## Mo2WB6 (R-3m)
HISS results
lowest zone-centre optic mode frequency (negative when imaginary): 121.6 cm⁻¹

## A15 Cr3Ge, under biaxial strain of -4.5% in the (111) plane
CHGNet 0.3.0 (machine-learned potential) results
strain energy: 31.51 meV per atom
mean in-plane normal stress in the tension-positive convention: -9.597 GPa

## TiZr2S2Se4 (C2/m), under biaxial strain of +2.25% in the (010) plane, other dimensions fixed
r2SCAN+D3(BJ) results
remark: without LO-TO splitting
highest-frequency Γ mode without LO–TO splitting: 314 cm⁻¹

## MgZnO2 (Pmn21), under biaxial strain of +1.6% in the (001) plane
rigid-ion Morse (force field) results
strain energy: 1.095 meV per atom
mean in-plane normal stress in the tension-positive convention: 0.813 GPa

## Cu3ZnAl2 (P4/mmm)
GAM results
remark: without LO-TO splitting
highest-frequency Γ mode without LO–TO splitting: 310 cm⁻¹

## Au2BrI (P42cm)
MS2 results
remark: doubtful: it includes the strain energy of another functional's geometry
formation energy per atom: 0.0 eV/atom

## HgRhF6 (R-3)
N12 results
net magnetization: 0.1 Bohr magnetons per atom

## W2CGe (R3m)
MS-B86bl results
remark: doubtful: it includes the strain energy of another functional's geometry
formation energy per atom: 0.2 eV/atom

## Cs2AuAs (Cmcm), under biaxial strain of +1.5% in the (001) plane, other dimensions fixed
PET-MAD-S 1.6 (machine-learned potential) results
strain energy: 2.311 meV per atom
mean in-plane normal stress in the tension-positive convention: 0.629 GPa

## K2SrSnS4 (I-42m), under biaxial strain of -4.5% in the (001) plane
PBEsol results
ε_s: 10

## SiSn (P63mc), -1% biaxial strain in the (0001) plane
GFN1-xTB (tight binding) results
mean atomic volume: 27 Å^3/atom

## YRu2GeSi (I4mm)
PBEsol results
lowest zone-centre optic mode frequency (negative when imaginary): 129.3 cm⁻¹
e-ph resistivity at 300 K (I ∥ ab): 23.62 uOhm cm
phonon resistivity ρ_ph parallel to c at T = 300 K: 12.49 uOhm cm
EPC constant λ: 0.308
electron mean free path at 300 K: 7.469 nm

## PbSnZn2Te4 (C2/m)
PET-MAD-S 1.6 (machine-learned potential) results
modulus of rigidity (Hill average): 20.77 GPa
polycrystalline Young's modulus (Hill): 54.20 GPa
Poisson's ratio from the Hill-averaged bulk and shear moduli: 0.305
longitudinal wave speed c_L in a polycrystal: 3.220 km s⁻¹
polycrystalline transverse sound velocity: 1.706 km s⁻¹
elastic-constant Debye temperature T_D: 186.7 K

## Rh3NiGa2 (P-3m1)
HSE06 results
bulk modulus B_0: 209 GPa

## MgTiO3 (Pm-3m)
r2SCAN+D3(BJ) results
mean high-frequency relative permittivity: 5.539
mean long-wavelength refractive index: 2.353
optical anisotropy Δn (n_e − n_o): 0.000
experimental value: MgTiO3 (geikielite (hexagonal), R-3): refractive index 2.19 (mean index)

## Hf2ZrTe3H6 (Cm)
r2SCAN results
remark: without LO-TO splitting
highest-frequency Γ mode without LO–TO splitting: 1313 cm⁻¹

## 2H-WSe2 (P63/mmc)
rVV10 results
remark: doubtful: two programs disagree under rVV10
phonon thermal conductivity along the c-axis at 300 K: 2.917 W/(m·K)
experimental value: thermal conductivity 2.2 W/(m K) (along c, 295 K, time-domain thermoreflectance)

## LaScAl2 (P4/mmm)
PET-OMat-S (machine-learned potential) results
elastic tensor component C44: 61.34 GPa
Poisson's ratio from the Hill-averaged bulk and shear moduli: 0.282

## beta-W-type Nb3In
HSE06 results
DOS near E_F (about ±0.4 eV): 1.049 states/eV per atom

## Ru4Al3Sn (Pmmm), with the lattice vectors of Ru4Al3Ge
PBEsol results
EPC constant λ: 0.311
electron mean free path at 300 K: 9.643 nm

## Cs2P2SO5 (Imm2), under biaxial strain of +2% in the (001) plane, other dimensions fixed
PET-OMat-S (machine-learned potential) results
strain energy: 1.820 meV per atom
mean in-plane normal stress in the tension-positive convention: 0.535 GPa

## MgZn7S6Se2 (P3m1)
PBEsol results
mean atomic volume: 20 Å^3/atom

## RbLiCdO2 (P3m1)
MACE-MPA-0 (machine-learned potential) results
elastic tensor component C44: 23.03 GPa
Poisson's ratio from the Hill-averaged bulk and shear moduli: 0.283
longitudinal wave speed c_L in a polycrystal: 4.139 km s⁻¹
polycrystalline transverse sound velocity: 2.276 km s⁻¹
elastic-constant Debye temperature T_D: 298.0 K

## RuCo3Ni2 (P3m1)
PBEsol results
lowest zone-centre optic mode frequency (negative when imaginary): 83.00 cm⁻¹